DFT results

Mo2 Ni1 W1 [Cmm2, #35], uniaxially strained by +0.8% along [100] | DFT-PBEsol | maximum distance from Ni to its first-shell neighbors: 3.244 Å | avg. transverse strain ε$_T$: -0.320 %
InAlO3 [R-3c] | DFT-PBE (remark: without LO-TO splitting) | highest Γ-point phonon frequency: 680 cm⁻¹
Bi-IV [Cmce], +1.6% biaxial strain in the (001) plane, other dimensions held | DFT-PBE | electronic density of states near the Fermi level (within about 0.2 eV): 0.522 states/eV per atom
Al1 Ga1 N1 P1 [Pmm2, #25], ε$_{biax}$ = -1% in the (001) plane | r2SCAN+D3(BJ) | elastic strain energy: 1.883 meV/atom | mean in-plane stress σ$_∥$ (positive = tensile): -2.014 GPa
Mg5HgSe5Te [P3m1] | WC (remark: doubtful: it includes the strain energy of another functional's geometry) | E$_f$: -1.0 eV/atom
CdZn5O6 [P3m1], -0.5% biaxial strain in the (0001) plane | DFT-PBE | ε$_⊥$ (normal to the (0001) plane): 0.451 %
Ba1 Cu1 F4 [Cmc2$_1$, #36], uniaxially strained by -3% along [001] | DFT-PBEsol | electronic density of states near the Fermi level (within about 0.4 eV): 0.324 states/eV per atom | elastic strain energy: 2.695 meV/atom | σ$_{uniaxial}$ (tensile > 0): -1.927 GPa
Ge2 Pd1 Pt1 [Pmc2$_1$, #26] | WC | electronic density of states near the Fermi level (within about 0.2 eV): 0.264 states/eV per atom
ordered Ta$_{0.75}$Nb$_{0.25}$C [Cmmm, #65] | DFT-PBE | E$_f$: -0.6 eV/atom
vaterite-type GdBO$_3$ [C2/c, #15] | PBE+U | lattice constant a: 11.57 Å | unit cell dimension b: 6.690 Å | lattice parameter c: 9.757 Å | cell angle beta (conventional cell): 112.9 degrees [expt.: a = 11.497, b = 6.64, c = 9.68 Å (powder XRD, on the paper's own axes)]
Ca1 O4 Se1 [Cmcm, #63] | MACE-MPA-0 (machine-learned potential) (remark: without LO-TO splitting) | highest Γ-point phonon frequency: 839 cm⁻¹
Au4 Bi1 In7 [Amm2, #38], ε$_{biax}$ = +2.4% in the (100) plane | DFT-PBE | volume per atom: 26 A^3/atom
Ca1 La2 S4 [I-42d, #122], ε$_{biax}$ = +2% in the (001) plane | DFT-r2SCAN (remark: without LO-TO splitting) | highest Γ-point phonon frequency: 283 cm⁻¹
Cl1 Tl1 [Fm-3m, #225] | DFT-PBE (remark: without LO-TO splitting) | highest Γ-point phonon frequency: 62 cm⁻¹ [expt.: Cl1 Tl1 (CsCl type, Pm-3m): zone-centre TO phonon 63.7 cm⁻¹]
ordered ZrBr$_{2.5}$Cl$_{1.5}$ [P1, #1], biaxially strained by +2.4% in the (010) plane, cell otherwise fixed | PBE0@PBE | calculated bandgap: 5.1 eV
As1 B4 N3 [Imm2, #44], fixed B$_4$N$_3$P cell | PBE+D3 | electronic density of states near the Fermi level (within about 0.2 eV): 0.050 states/eV per atom